First-principles data

According to r2SCAN, BaPb2 [No. 164] has an average volume per atom of 38.0 A^3/atom.

According to HSE06, RbKAgP [Ama2] has an average volume per atom of 30.4 A^3/atom.

At the PBEsol level, rhombohedral nickel carbide shows an average volume per atom of 9.5 A^3/atom.

At the EAM (force field) level, Zr4Co4NiPd [No. 47] (1/1 superlattice) shows an average volume per atom of 15.9 A^3/atom.

According to rigid-ion Morse (force field), SnGeO4 [No. 113] (2/2 superlattice) has an average volume per atom of 10.6 A^3/atom.

According to vdW-DF-cx, AlGaN2 [No. 156] (1/1 superlattice) has an average volume per atom of 11.1 A^3/atom.

At the AFQMC level, rock-salt potassium chloride [No. 225] shows an average volume per atom of 30.2 A^3/atom. In the lab, it shows a volume of 31.15 Å³/atom (diffraction).

According to r2SCAN, Fe2CoAl4 [No. 139] has an average volume per atom of 12.8 A^3/atom.